First-principles data

| compound | space group | system | functional | volume [Å³/atom] | lab value |
|---|---|---|---|---|---|
| silica | Ama2 | at 12 GPa | DFT (r2SCAN) | 12 | SiO2 (P3221) at ambient pressure: volume 12.55 Å³/atom (diffraction) |
| trigonal ReTa2S4Se2 | No. 156 | - | r2SCAN+D3(BJ) | 20 | - |